Compound & Symmetry & Case & Method & Remark & Result & experimental value \\
\hline
ordered TaW0.5Mo2.5 & I4/mmm & - & r²SCAN+SOC & - & average volume per atom 16.2 Å3/atom & - \\
Ni3Cu2Ga & Cmmm & - & PET-OMat-S (machine-learned potential) & - & average volume per atom 11.5 Å3/atom & - \\
Fe3Zn & I4/mmm & - & DFT-LDA & doubtful: it includes the strain energy of another functional's geometry & formation enthalpy 0.08 eV atom⁻¹ & - \\
Sb3S3O & P6_3/m & - & DFT-LDA & - & formation enthalpy -0.54 eV atom⁻¹ & - \\
SnPt2SSe5 & P3m1 & (0001) in-plane biaxial strain of +3% & DFT-LDA & - & computed electronic band gap 0.00 eV & - \\
Cs2Ag2ZrSe4 & C222 & C222 ordering, 100% unlike pairs & DFT (PBEsol) & - & average volume per atom 30.5 Å3/atom & - \\
CuNbO3 & C2/m & under uniaxial strain of +3% in the [100] direction & HSE06 hybrid DFT & - & cell length a 9.830 Å; length of lattice vector b 8.452 Å; c-axis lattice parameter 6.856 Å; theoretical density 4.772 g/cm3; ⟨d_NN⟩ 1.842 Å; shortest center-to-vertex distance in the O coordination polyhedron 1.771 Å & CuNbO3 (C2/m): a = 9.499, b = 8.439, c = 6.768 Å (powder X-ray diffraction, on the paper's own axes) \\
Co2Ti3Al3 & P4/mmm & - & HSE06 hybrid DFT & - & DOS within ~0.2 eV of E_F 0.334 states/eV per atom & - \\